Cd5S3SeTe in R3m, (11-20) surface, 8.5 Å film by HSE -> theoretical energy gap 2.27 eV
B3 magnesium oxide by GGA-PBE -> theoretical energy gap 3.48 eV [lab value: MgO (Fm-3m): band gap = 7.6 eV]
ZrO2 in Pca21 by HSE06@PBE -> theoretical energy gap 5.93 eV [lab value: ZrO2 (phase not stated): band gap = 5.8 eV]
MgZnTe$_2$ in R3m, (11-20) slab, slab thickness = 8.8 Å by GGA-PBE -> theoretical energy gap 2.41 eV
cubic lithium iodide, (110) slab, slab thickness = 6.4 Å by HSE06@PBE -> theoretical energy gap 4.08 eV [lab value: bulk LiI (Fm-3m): optical gap = 5.94 eV (lowest exciton peak)]
NaAlGe in P4/nmm, (100) slab, slab thickness = 8.4 Å by MS2 (remark: doubtful: so small a gap may close between the k-points) -> theoretical energy gap 0.03 eV
magnesium phosphide (Mg$_3$P$_2$) in Pn-3m by HSE06@PBE -> theoretical energy gap 1.80 eV [lab value: Mg3P2 (Ia-3): band gap = 1.6 eV (approximate value)]
HfPt$_2$Se$_6$ in C2/m by PBE+D3(BJ) -> theoretical energy gap 0.18 eV